| crystal | space group | case | method | remark | result | experiment |
|---|---|---|---|---|---|---|
| Ca$_2$CuFe$_2$P$_4$ | Ibam, #72 | - | GGA-PBE | - | largest atomic spin magnetic moment 0.000 μ_B | - |
| TiNi$_{15}$Al$_4$ | P4/mmm, #123 | - | GGA-PBE | - | largest atomic spin magnetic moment 0.270 μ_B | - |
| ordered Sc$_{0.5}$In$_{0.5}$N | R-3m, #166 | - | GGA-PBEsol | - | ε(0) 42.7 | - |
| YAlSi$_2$O$_7$ | C2/m, #12 | in the YScSi$_2$O$_7$ lattice | HSE | - | calculated minimum direct band gap 5.858 eV | - |
| LiAlBr4 | - | 2D form | HSE | - | calculated band gap 4.37 eV | - |
| HfPbGeSiO$_8$ | P2, #3 | - | mBJ | doubtful | harmonic average of the effective mass of holes over crystal directions 1.728 m_e | - |
| Ag | Im-3m | - | SCC-DFTB (tight binding) | - | volume per atom 19.3 Å3/atom | Ag (Fm-3m): volume = 17.05 Å³/atom (293 K, diffraction) |
| LaZn$_2$ | Imma, #74 | - | SevenNet-l3i5 (machine-learned potential) | - | formation energy from the elements -0.38 eV/atom | formation enthalpy = -101 kJ/mol (give or take 0.061, at 298 K, by solution calorimetry in tin) |
| Ti$_3$Co$_3$GeSi$_2$ | P-62m, #189 | - | GGA-PBE | - | a-axis length 6.045 Å; lattice constant c 3.774 Å; calculated density 6.245 g cm⁻³; mean nearest-neighbour distance 2.418 Å | - |
| Ba$_2$HfZrO$_6$ | Fm-3m, #225 | uniaxial strain ∥ [110]: +3% | PET-OMAD-S+D3(BJ) (machine-learned potential) | - | E$_{strain}$ 9.205 meV atom⁻¹; σ (uniaxial, tension positive) 6.881 GPa | - |
| FePtNi | P3m1 | -1.5% biaxial strain in the (0001) plane, other dimensions held | r²SCAN | - | density of electronic states g(E) within roughly 0.2 eV on either side of the Fermi level 0.751 states/eV per atom; avg. Fermi velocity v$_F$ 4.503 10⁵ m/s; spin polarization P close to the Fermi level -58.83 %; largest atomic spin magnetic moment 3.062 μ_B | - |
| Sn3SiO8 | Cmmm | at 10 GPa | AM05 | - | average electron effective mass 0.23 m_e | - |
| TiO2 | P3221 | +2.4% biaxial strain in the (0001) plane, other dimensions held | GGA-PBE | - | half-trace of the in-plane stress tensor (compression negative) 3.715 GPa | - |
| In$_2$GaSe$_2$S | - | freestanding sheet, uniaxial ε = -0.75% along the shortest lattice translation | GGA-PBEsol | - | conduction band minimum below the vacuum level 4.42 eV | - |
| SbVS$_4$ | P3m1, #156 | (0001) biaxial strain, ε = -1% | vdW-DF-cx | - | net magnetization 0.17 Bohr magnetons per atom | - |
| Ge$_2$Al$_2$Se$_5$ | P-3m1, #164 | - | DFT-LDA | - | lowest optical-branch frequency at the BZ center (negative for an imaginary mode) -38.58 cm⁻¹ | - |